Crystal & Space group & Case & Method & Remark & Result & observed \\
\hline
NiAs-type PtSn & P63/mmc & (10-10) surface, 7.1 Å film & DFT (PBEsol) & - & work function 4.4 eV & - \\
rhombohedral K4HgP2 & R-3m & substitutional strontium impurity at the potassium site (10-fold site), 1 out of 16 & DFT (PBEsol) & - & theoretical width of the largest electronic gap close to EF 0.903 eV; theoretical energy gap between occupied and unoccupied states 0.000 eV & - \\
CaTe & - & (110) film, about 9 Å thick, with Zn for the outermost Ca & DFT (PBEsol) & - & average nearest-neighbor distance 2.816 Å; thickness d from the bottommost to the topmost atom 6.823 Å; distance from a substituted site to the nearest host atom in the film 2.664 Å & - \\
alpha′-CoFe(110) surface & - & 5.9 Å thick film & DFT (PBE) & doubtful: it includes the strain energy of another functional's geometry & surface formation energy 2.3 J m-2 & - \\
alpha-trisilicon tetranitride & - & substitutional sulfur impurity at the nitrogen site (site 4 of 4), 1 out of 16 & revPBE & doubtful: the moment doesn't fit the electron count, so bands are partly filled on this k-mesh & total spin magnetic moment of the cell 0.889 μB; maximum site-projected spin moment 0.199 μB & - \\
BiSb3Se2S4 & - & sheet & PW91 & - & theoretical band-gap energy 0.8 eV & - \\
monoclinic copper dibromide & C2/m & substitutional aluminum impurity at the copper site, 16.7% Al doping, -0.8% biaxial strain in the (001) plane & PBE+D3(BJ) & - & lattice parameter a 7.105 Å; length of lattice vector b 3.452 Å; lattice constant c 7.042 Å; mean distance between the dopant and its 4 nearest neighbours 2.433 Å; relative variation of the volume per atom 1.461 % & - \\
cubic titanium monosilicide & Fm-3m & - & DFT (r2SCAN) & - & average DOS within approximately ±0.2 eV of the Fermi level 0.246 states/eV per atom; average electron speed at the Fermi level 3.702 10⁵ m/s & - \\
tantalum iridium tetratelluride & - & substitutional niobium impurity at the tantalum site in a sheet, Nb doping level: 25% & hybrid DFT (HSE06) & - & theoretical energy gap between occupied and unoccupied states 0.147 eV & - \\
CdSb & Pbca & - & PET-OMAD-S+D3(BJ) (machine-learned potential) & - & volume per atom 27 Å³/atom & volume = 28.46 Å³/atom (diffraction) \\
wurtzite ZnO & P63mc & - & DFT (PBE) & doubtful: it includes the strain energy of another functional's geometry & heat of formation -1.4 eV/atom & formation enthalpy = -83.17 kcal/mol (wurtzite) \\
hexagonal InGaSSe & P63mc & freestanding sheet, 4 ML & r²SCAN+D3(BJ) & - & theoretical smallest valence-to-conduction band gap at the same k-point 1.260 eV & - \\
1T-hafnium(IV) sulfide & - & - & HSE06@PBE & - & theoretical smallest valence-to-conduction band gap at the same k-point 2.776 eV & - \\
delta-hafnium(III) nitride & - & - & DFT (PBE) & - & average DOS within approximately ±0.2 eV of the Fermi level 0.297 states/eV per atom; average electron speed at the Fermi level 11.13 10⁵ m/s & - \\
monoclinic SnPtS2Se2 & Pm & freestanding sheet, 1 monolayer & DFT-LDA & doubtful & conduction band minimum below the vacuum level 5.3 eV & - \\
monoclinic Cs2LiSbI5Br & Pm & - & PET-OMat-S (machine-learned potential) & - & heat of formation -1.1 eV/atom & - \\